Compound & Symmetry & Case & Method & Remark & Computed band gap [eV] & experiment \\
\hline
wurtzite InP & P6$_3$mc, No. 186 & -1.6% uniaxial strain parallel to [11$\bar{2}$0] & PBEsol & - & 0.58 & InP (P63mc): band gap = 1.42 eV (nanostructure, 300 K, photoluminescence) \\
Rb3NaLiI5 & Imm2 & - & HSE06 & - & 4.45 & - \\
ferruccite (NaBF4) & Cmcm & at 1.5 GPa & r2SCAN-L & - & 8.83 & - \\
antifluorite Mg2Ge & Fm-3m & - & B3LYP & - & 1.19 & band gap = 0.57 eV (0 K, indirect) \\
Ir2CdAl & Cmmm & - & r2SCAN+SOC & - & 0.00 & - \\
Cd$_2$CaCs$_2$Se$_4$ & C2/m, No. 12 & -3% biaxial (010) strain at constant perpendicular cell length & DD-r2SCANH & - & 3.18 & - \\
AlNi$_2$Pd & P4/mmm, No. 123 & - & HISS & doubtful: the cell isn't fully relaxed & 0.00 & - \\
ZnLi$_2$F$_4$ & I4/mmm, No. 139 & - & HSE06 & - & 6.65 & - \\
Ga$_4$CaO$_7$ & C2/c, No. 15 & - & B1WC & - & 4.25 & - \\
PbMoF6 & R-3 & - & PBEsol+DMFT & - & 0.80 & - \\
AuK$_3$C$_4$N$_4$ & R3c, No. 161 & - & HSE06 & - & 5.70 & - \\
RbCsTe$_2$ & Pmc2$_1$, No. 26 & - & LDA & doubtful: it relaxed to a cell whose proportions differ from the given one's by over 8% & 0.83 & - \\
CuCs$_3$F$_6$ & P$\bar{1}$, No. 2 & - & HISS & - & 4.92 & - \\
Pd$_2$V & Immm, No. 71 & uniaxial ε_[001] = -2.4%, ε$_⊥$ = 0 & HSE12s & - & 0.00 & - \\
Cd3Zn2Se2Te3 & Imm2 & +2% biaxial strain in the (010) plane & rev-vdW-DF2 & - & 0.29 & - \\
Au$_2$BaSi & Pmmn, No. 59 & - & HSE06 & - & 0.00 & - \\